Computed values

Within PET-MAD-S 1.6 (machine-learned potential), In$_2$Ag$_2$SeTe$_3$ (space group Pm, No. 6) (Pm order with 58% unlike pairs) is found to have a mean atomic volume of 32.5 Å^3/atom. AsAl$_2$BN$_4$ (space group Pm, No. 6) was studied in DFT-PBE, where its mean atomic volume equals 9.8 Å^3/atom. Within SCAN, IrCu (space group P-6m2, No. 187) is found to have a mean atomic volume of 12.9 Å^3/atom. NbPbO$_3$ (space group Pm-3m, No. 221) was studied in DFT (LDA), where its mean atomic volume equals 13.0 Å^3/atom. Within DFT-PBEsol, GaAlBN3 (space group P3m1) (at 7.5 GPa) is found to have a mean atomic volume of 9.0 Å^3/atom. Within rev-vdW-DF2, Ga2B2N3P (space group Pmm2) is found to have a mean atomic volume of 13.7 Å^3/atom. Within PET-OMat-S (machine-learned potential), Ni4TiGeO8 (space group F-43m) (+2.25% biaxial strain in the (111) plane) is found to have a mean atomic volume of 10.7 Å^3/atom. Within DFT-PBEsol, MgCu2-type Pd$_2$Ba is found to have a mean atomic volume of 20.9 Å^3/atom. SrCaHf2O6 (space group Imm2) was studied in SevenNet-l3i5+D3(BJ) (machine-learned potential), where its mean atomic volume equals 13.3 Å^3/atom. Within PBE+D3(BJ), AlB$_5$N$_6$ (space group R32, No. 155) (-1% biaxial strain in the (0001) plane) is found to have a mean atomic volume of 9.3 Å^3/atom. SnRbCsI$_6$ (space group F-43m, No. 216) (+1.5% biaxial strain in the (111) plane) was studied in DFT-PBEsol, where its mean atomic volume equals 43.2 Å^3/atom. RbNiF$_3$ (rubidium nickel fluoride) (space group P6$_3$/mmc, No. 194) was studied in DFT-PBE, where its mean atomic volume equals 16.7 Å^3/atom. Within MACE-MPA-0 (machine-learned potential), SnC (space group P63mc) is found to have a mean atomic volume of 16.2 Å^3/atom. W$_3$Ta$_2$ (space group Fmmm, No. 69) (+2% uniaxial strain along [100]) was studied in EAM (force field), where its mean atomic volume equals 16.7 Å^3/atom. Within DFT-PBE, LuYO$_3$ (space group R32, No. 155) is found to have a mean atomic volume of 14.4 Å^3/atom. Within DFT-PBEsol, Al$_5$Rh (space group R-3c, No. 167) is found to have a mean atomic volume of 14.9 Å^3/atom. Within MACE-MPA-0 (machine-learned potential), RuRh2CoAl4 (space group P4mm) (-2.25% biaxial strain in the (001) plane) is found to have a mean atomic volume of 12.8 Å^3/atom. Within PET-OMAD-S (machine-learned potential), Hg3SeTe2 (space group P3m1) is found to have a mean atomic volume of 32.7 Å^3/atom. Pt$_3$RhO$_8$ (space group P2/m, No. 10) was studied in vdW-DF2, where its mean atomic volume equals 11.8 Å^3/atom. Within RPBE, Ga3AlN4 (space group P-43m) is found to have a mean atomic volume of 12.0 Å^3/atom. In$_7$PAs$_6$ (space group R3, No. 146) was studied in r2SCAN+D3(BJ), where its mean atomic volume equals 27.7 Å^3/atom. Within MEAM (force field), NiCoMn (space group P3m1, No. 156) is found to have a mean atomic volume of 11.4 Å^3/atom. ZrSc$_2$CaO$_6$ (space group R32, No. 155) was studied in MACE-MPA-0 (machine-learned potential), where its mean atomic volume equals 12.6 Å^3/atom. Within DFT-r2SCAN, MoTaC$_2$ (space group Imm2, No. 44) is found to have a mean atomic volume of 11.0 Å^3/atom. defect chalcopyrite CdAl2S4 (space group I-4) (at 2 GPa) was studied in DFT-PBE, where its mean atomic volume equals 22.2 Å^3/atom. Experimentally, CdAl2S4 (I-4) at ambient pressure has a volume of 22.82 Å³/atom (diffraction). Within rSCAN, wurtzite magnesium telluride (at 1 GPa) is found to have a mean atomic volume of 32.9 Å^3/atom. In the lab, MgTe (P63mc) at ambient pressure shows a volume of 32.42 Å³/atom (diffraction). ReTa (space group Cmmm, No. 65) (-0.5% uniaxial strain along [010]) was studied in DFT (LDA), where its mean atomic volume equals 15.6 Å^3/atom. Within DFT-PBEsol, ZnCdLi$_2$F$_6$ (space group R3, No. 146) (+0.8% uniaxial strain along [11-20]) is found to have a mean atomic volume of 11.1 Å^3/atom. AlIn$_2$As$_3$ (space group P3m1, No. 156) (-1% uniaxial strain along [1-100]) was studied in DFT-PBEsol, where its mean atomic volume equals 26.1 Å^3/atom. Within MACE-MPA-0 (machine-learned potential), PbHg$_3$Te$_4$ (space group Cm, No. 8) is found to have a mean atomic volume of 38.3 Å^3/atom. Within DFT-r2SCAN, titanium dioxide (anatase) is found to have a mean atomic volume of 11.5 Å^3/atom. When it is measured, the volume is 11.36 Å³/atom (diffraction). antiperovskite MgCNi$_3$ was studied in DFT-PBE, where its mean atomic volume equals 11.1 Å^3/atom.